Computed values

According to MACE-MPA-0 (machine-learned potential), rock-salt PbTe (Fm-3m) has a bulk modulus of 39 GPa. In the lab, it shows a bulk modulus of 41.1 GPa (single crystal, 303.2 K, from single-crystal elastic constants).

According to PET-OMat-S (machine-learned potential), tetragonal tantalum monophosphide (I41md, no. 109) has a bulk modulus of 207 GPa. Experimentally, it has a bulk modulus of 225 GPa (synchrotron XRD in a diamond anvil cell).

At the r²SCAN+D3(BJ) level, wurtzite InSb (P63mc) shows a bulk modulus of 46 GPa. As measured, InSb (zincblende, F-43m) has a bulk modulus of 47 GPa.

According to MS2, cubic lead(II) selenide (Fm-3m, no. 225) (in the unit cell of PbS) has a bulk modulus of 81 GPa. When PbSe (rock salt, Fm-3m) is measured, the bulk modulus is 47.9 GPa (298 K, high-pressure neutron powder diffraction).

According to GFN1-xTB (tight binding), face-centered cubic copper has a bulk modulus of 72 GPa. Experimentally, it has a bulk modulus of 139 GPa (extrapolated to 0 K).

At the PET-OMat-S (machine-learned potential) level, trigonal MoZrHfN3 (P3m1, no. 156) shows a bulk modulus of 247 GPa.

At the GFN1-xTB (tight binding) level, R8 germanium shows a bulk modulus of 60 GPa. Experimentally, Ge (4-coordinated, Fd-3m) has a bulk modulus of 75 GPa.

According to PET-OMAD-S (machine-learned potential), YAl3N4 (Pm-3m) has a bulk modulus of 210 GPa.